hexagonal Ga2SeS (P-6m2), In atom occupying a Ga lattice site (next to 1 Ga and 3 Se), site fraction 1/16
functional: PET-OMat-S+D3(BJ) (machine-learned potential)
substitutional energy: 0.40 eV

disilicon dinitride oxide, (110)-oriented film, about 9 Å thick, with antimony in place of the outermost nitrogen
functional: PW91
theoretical electronic band gap: 0.68 eV

triclinic NbSeS (P-1)
functional: PBE+D3(BJ)
volume: 19.8 A^3/atom

InSbSe3, sheet
functional: DFT-PBE
theoretical electronic band gap: 0.20 eV

monoclinic Ti6CN5 (P2/m)
functional: PET-MAD-S 1.6 (machine-learned potential)
bulk modulus K: 249 GPa

tetragonal Sn2Au4K (I4/mcm)
functional: DFT-PBE
density of states within about 0.4 eV of the Fermi energy: 0.342 states/eV per atom

rhombohedral ZrHfC2(10-10) surface (R-3m), 5.7-Å-thick slab
functional: DFT (LDA)
electron work function: 3.92 eV

tetragonal HfBa3O5 (I4/mcm)
functional: SevenNet-0 (machine-learned potential)
bulk modulus K: 57 GPa

hexagonal germanium telluride (P63/mmc)
functional: DFT-PBEsol
average v_F: 6.694 10⁵ m/s

trigonal Ga2AsSb(11-20) surface (P3m1), 6.3-Å-thick slab
functional: HSE06+D4
ionization potential: 5.40 eV

orthorhombic MoW2NbSi8 (Cmmm)
functional: DFT-PBEsol
density of states within about 0.4 eV of the Fermi energy: 0.235 states/eV per atom
Hill shear modulus: 167.3 GPa
Hill-averaged Young's modulus: 399.1 GPa
isotropic Poisson ratio (VRH): 0.193
longitudinal sound speed in the polycrystalline material: 7.436 km s⁻¹
polycrystalline transverse sound velocity: 4.588 km s⁻¹

orthorhombic Sn8AuPd (C222)
functional: PET-OMat-S (machine-learned potential)
E_form: -0.17 eV/atom

tetragonal Al4GaAs5 (I-4)
functional: DFT-PBEsol
reciprocal of the direction-averaged inverse hole effective mass: 0.205 m_0

monoclinic H4SnN2F2 (C2/m), ultrathin sheet, 2-layer slab
functional: vdW-DF-C09
ionization potential: 6.09 eV

hexagonal SnCu3(0001) surface (P63/mmc), 8.6-Å-thick slab
functional: DFT-PBE
electron work function: 4.41 eV

chalcopyrite copper indium sulfide (I-42d)
functional: PET-OMAD-S (machine-learned potential)
volume: 20.8 A^3/atom
expt.: volume 21.20 Å³/atom (diffraction)

La3LuN4 (Pm-3m)
functional: DFT (LDA)
volume: 16.6 A^3/atom

tetragonal lithium iron arsenide (P4/nmm), Sn atom occupying an As lattice site, site fraction 1/8
functional: DFT-PBEsol
remark: doubtful
length of lattice vector a: 3.730 angstrom
cell length c: 6.288 angstrom
average of the 4 shortest interatomic distances from the doping site: 2.554 angstrom
per-atom volume change ΔV/V_0: 2.391 %

rhombohedral Al3GaO6(11-20) surface (R-3), 4.8-Å-thick slab
functional: DFT-PBE
ionization potential: 6.86 eV

rhombohedral SiGe (R3m), Al atom occupying a Si lattice site (next to 1 Ge and 3 Si), +0.5% equibiaxial strain in (0001) ∥ cubic {111}, replacing 1 in every 16
functional: DFT-PBEsol
length of lattice vector a: 7.875 angstrom
cell length c: 9.617 angstrom
average of the 4 shortest interatomic distances from the doping site: 2.438 angstrom
per-atom volume change ΔV/V_0: 0.340 %

tetragonal WGeSi (I4mm)
functional: DFT-PBEsol
elastic stiffness coefficient c44: 177.1 GPa

TlBiSe2 (R-3m), neutral Se vacancy, 28-atom cell
functional: DFT-PBE
theoretical width of the largest electronic gap close to E_F: 0.582 eV
theoretical E_gap (HOMO-LUMO): 0.582 eV

HfZrN2 (P4/mmm), F substituting for N (next to 2 Hf and 4 Zr), under +1% of biaxial strain in the (001) plane, 1 in 16
functional: DFT-r2SCAN
density of states within about 0.4 eV of the Fermi energy: 0.304 states/eV per atom

rhombohedral NiClI (R3m), ultrathin sheet, number of layers: 1
functional: revPBE
remark: doubtful: it includes the strain energy of another functional's geometry
E_form: -0.29 eV/atom

hexagonal NbMoSe4 (P-6m2), neutral Mo on the Nb site, simulation box of 24 atoms
functional: rev-vdW-DF2
mean radial displacement of the defect's first coordination shell (positive outward): -0.038 angstrom
maximum host-atom displacement: 0.062 angstrom

tetragonal Mo3B2(100) surface (P4/mbm), 6.0-Å-thick slab
functional: DFT (LDA)
electron work function: 4.47 eV

rhombohedral BiGaO3 (R3c)
functional: MACE-MPA-0 (machine-learned potential)
Γ-point frequency of the computational cell's topmost phonon branch: 613.9 cm⁻¹

tetragonal NbTaK2O6 (P4/mmm), neutral K monovacancy, simulation box of 30 atoms
functional: DFT-PBEsol
mean radial displacement of the defect's first coordination shell (positive outward): 0.022 angstrom
maximum host-atom displacement: 0.086 angstrom

monoclinic GaIn2Sc3N6 (C2)
functional: PET-OMat-S+D3(BJ) (machine-learned potential)
bulk modulus K: 191 GPa

ZrTiSi4 (C2/m)
functional: DFT-PBEsol
shortest interatomic distance: 2.351 angstrom

trigonal aluminum antimonide (P3m1), neutral Al monovacancy, biaxial ε_∥ = +1% on (0001), 36 atoms/cell
functional: HSEsol
remark: doubtful
theoretical width of the largest electronic gap close to E_F: 0.633 eV
total spin moment m_s of the cell: 3 μ_B
expt.: undoped AlSb (phase not stated): band gap 1.6 eV (indirect, conduction minimum near X)

tetragonal Zr2ScC3(001) surface (I4/mmm), 13.8-Å-thick slab
functional: DFT (LDA)
surface formation energy: 2.03 J/m2